First-principles data

Ca3RhO6 [Fm-3m] by MACE-MPA-0 (machine-learned potential) → atomic volume 14 Å³ per atom
tetragonal GeBr4 (germanium tetrabromide) [I-42m], under 3 GPa by rVV10 → atomic volume 28 Å³ per atom [experimental value: GeBr4 (P21/c) at ambient pressure: volume 34.68 Å³/atom (93 K, diffraction)]
Sr4Pt3P [Pmm2] by DFT-r2SCAN → atomic volume 27 Å³ per atom
triclinic C7H7NO3S [P-1] by rVV10 → atomic volume 10 Å³ per atom [experimental value: volume 10.10 Å³/atom (120 K, diffraction)]
monoclinic ScNb2O6 (scandium niobium oxide) [P2_1] by PET-OMat-S (machine-learned potential) → atomic volume 12 Å³ per atom
rhombohedral intermetallic Co5Cu3 [R-3m], under biaxial strain of +2.25% in the (0001) plane by PET-OMat-S (machine-learned potential) → atomic volume 12 Å³ per atom
hexagonal WMo2Se6 (tungsten molybdenum selenide) [P-6m2] by HSE06+D3 → atomic volume 21 Å³ per atom
hexagonal Zr4NiGaN2 (zirconium nickel gallium nitride) [P-6m2], under biaxial strain of +1.5% in the (0001) plane by DFT-r2SCAN → atomic volume 16 Å³ per atom
orthorhombic Ta2C (tantalum hemicarbide) [Pnma] by DFT-r2SCAN → atomic volume 14 Å³ per atom [experimental value: Ta2C (P-3m1): volume 13.77 Å³/atom (293 K, diffraction)]
FeCo3Pd [P-1], +1% uniaxial strain along [010] by DFT-PBEsol → atomic volume 12 Å³ per atom
rhombohedral Cl3Ge [R-3], under 1 GPa by rev-vdW-DF2 → atomic volume 27 Å³ per atom
tetragonal intermetallic Au7Cu [I4/mmm] by PET-OMat-S (machine-learned potential) → atomic volume 17 Å³ per atom
MnCo4Pd4 [I4/mmm] by DFT-r2SCAN → atomic volume 13 Å³ per atom
CdNi3O4 [Pm-3n] by DFT-PBEsol → atomic volume 10 Å³ per atom
orthorhombic intermetallic InSnBi [Pnma], under biaxial strain of +1.5% in the (010) plane by MACE-MPA-0 (machine-learned potential) → atomic volume 31 Å³ per atom
InGaAlTe3 [Cm], +1.6% biaxial strain in the (001) plane by rev-vdW-DF2 → atomic volume 33 Å³ per atom